PdCrO2 delafossite: theory against experiment

### Lattice constant a
| source | value | notes |
|---|---|---|
| vdW-DF2 | 3.014 Å | calculated |
| PBE0 | 2.937 Å | calculated |
| PBE | 2.928 Å | calculated |
| vdW-DF3-opt2 | 2.887 Å | calculated |
| r2SCAN | 2.917 Å | calculated |
| HSE06 | 2.937 Å | calculated |
| optB88-vdW | 2.914 Å | calculated |
| BLYP | 2.985 Å | calculated |
| LDA | 2.791 Å | calculated |
| SCAN | 2.915 Å | calculated |
| PBEsol | 2.858 Å | calculated |
| revTPSS | 2.889 Å | calculated |
| r²SCAN+D3 | 2.903 Å | calculated |
| r²SCAN0 | 2.925 Å | calculated |
| expt. | 2.923 Å | delafossite, 300 K, hexagonal setting, synchrotron X-ray powder diffraction |

### Band gap
| source | value | notes |
|---|---|---|
| HSE06 | 0.00 eV | calculated |
| r2SCAN | 0.00 eV | calculated |
| r²SCAN+U | 0.00 eV | calculated |
| expt. | 0 eV | delafossite, paramagnetic, metallic, no gap |

### Resistivity at 300 K
| source | value | notes |
|---|---|---|
| PBEsol | 6.9 μΩ cm | calculated |
| expt. | 8.2 μΩ cm | delafossite, paramagnetic, single crystal, in the basal plane, 295 K, transport on bar-shaped crystals |
| expt. | 9 μΩ cm | delafossite, in the basal plane, 295 K, electrical transport |

### Plasma energy
| source | value | notes |
|---|---|---|
| r²SCAN, from the optical spectrum | 3.53 eV | calculated |
| r²SCAN+U | 3.55 eV | calculated |
| expt. | 4.34 eV | single crystal, in the basal plane, 295 K, spectroscopic ellipsometry |

### Lattice constant c
| source | value | notes |
|---|---|---|
| r2SCAN | 18.17 Å | calculated |
| vdW-DF-cx | 18.3 Å | calculated |
| LDA | 18.23 Å | calculated |
| PBEsol | 18.23 Å | calculated |
| revPBE+D3 | 18.35 Å | calculated |
| MS2 | 18.14 Å | calculated |
| PBE0 | 17.96 Å | calculated |
| PBE | 18.33 Å | calculated |
| AM05 | 18.25 Å | calculated |
| optB86b-vdW | 18.33 Å | calculated |
| vdW-DF2 | 18.65 Å | calculated |
| rVV10 | 18.47 Å | calculated |
| LAK | 18.32 Å | calculated |
| HSE06 | 17.96 Å | calculated |
| expt. | 18.093 Å | delafossite, 300 K, hexagonal setting, synchrotron X-ray powder diffraction |
| expt. | 18.028 Å | 11 K, synchrotron X-ray powder diffraction |